compound  symmetry  system  theory  remark  result  experiment
Mo4Ir2PtAg  Pmm2  -  r2SCAN  -  lattice constant a 2.753 Å; lattice constant b 4.475 Å; lattice constant c 9.829 Å; density 14.69 g/cm³; mean distance to the nearest neighbour 2.743 Å; mean distance from Mo to its 12 nearest neighbours 2.776 Å  -
1T-tantalum disulphide  -  -  r2SCAN  doubtful: it includes the strain energy of another functional's geometry  formation energy -1.20 eV per atom  TaS2 (P63/mmc): formation enthalpy -354 kJ/mol (powder, Kubaschewski's thermochemical tables)
Sc4SbAsS2  R-3m  1 + 1 superlattice  rMS-RPBEl  -  density of states within about 0.4 eV of the Fermi level 0.407 states/eV per atom  -
Y2PdAg  Fm-3m  -  PET-OMAD-S (machine-learned potential)  -  formation energy -0.60 eV per atom  -